How well do first-principles methods describe CdSe2O5 (C2/c)?

Volume: calculated: GGA-PBEsol 14.99 Å³/atom; r2SCAN+rVV10 14.65 Å³/atom; GGA-PBE 16.48 Å³/atom; SevenNet-l3i5 (machine-learned potential) 16.61 Å³/atom; HSE06 15.73 Å³/atom; r²SCAN 15.19 Å³/atom; PET-MAD-S 1.6 (machine-learned potential) 15.21 Å³/atom; CHGNet 0.3.0+D3(BJ) (machine-learned potential) 14.58 Å³/atom; r2SCAN+D4 14.8 Å³/atom | measured: 14.89 Å³/atom (298 K, diffraction)